Simulation summary

AuCl3 (P21/c); DFT-LDA; volume per atom: 23.8 Å3/atom; vs measured: volume = 26.81 Å³/atom (diffraction)
Cs3Bi2I6Cl3 (P-3m1); LAK; volume per atom: 44.4 Å3/atom
B1 strontium telluride; optB86b-vdW; volume per atom: 36.8 Å3/atom
BiCdO2Cl (P2_1/m, #11); vdW-DF3-opt2; volume per atom: 19.0 Å3/atom; vs measured: volume = 18.65 Å³/atom (293 K, diffraction)
Ca5(BO3)3F (Cm); revTPSS; volume per atom: 12.7 Å3/atom; vs measured: volume = 12.59 Å³/atom (diffraction)
Eu3Sb4S9 (Pnma, #62); GGA-PBEsol; volume per atom: 23.1 Å3/atom; vs measured: volume = 24.77 Å³/atom (diffraction)
CsCl-type CsI (Pm-3m); vdW-DF2; volume per atom: 51.6 Å3/atom; vs measured: volume = 47.62 Å³/atom (diffraction)
EuF2 (Fm-3m); r2SCAN, at 300 K with vibrations; volume per atom: 16.6 Å3/atom; vs measured: volume = 16.23 Å³/atom (diffraction)
FeV2O4 (Fd-3m); RPBE; volume per atom: 10.9 Å3/atom; vs measured: volume = 10.79 Å³/atom (diffraction)
Nb2SnC MAX phase (P63/mmc); GGA-PBE; volume per atom: 16.1 Å3/atom
Pb7Bi4Se13 (C2/m, #12); r2SCAN+D4; volume per atom: 29.4 Å3/atom; vs measured: volume = 28.43 Å³/atom (100 K, diffraction)
NbI5 (niobium pentaiodide) (P-1, #2); rVV10; volume per atom: 38.8 Å3/atom; vs measured: volume = 37.95 Å³/atom (diffraction)
ZnSeO3 (zinc selenite) (Pbca, #61); MS2; volume per atom: 13.5 Å3/atom; vs measured: volume = 13.40 Å³/atom (diffraction)
rock-salt EuTe (Fm-3m); AM05; volume per atom: 32.9 Å3/atom; vs measured: volume = 35.68 Å³/atom (diffraction)
CsDyCdSe3 (Cmcm, #63); r²SCAN; volume per atom: 32.0 Å3/atom; vs measured: volume = 31.00 Å³/atom (153 K, diffraction)
YAuGe (P6_3mc, #186); r2SCAN+rVV10; volume per atom: 20.6 Å3/atom; vs measured: volume = 20.52 Å³/atom (diffraction)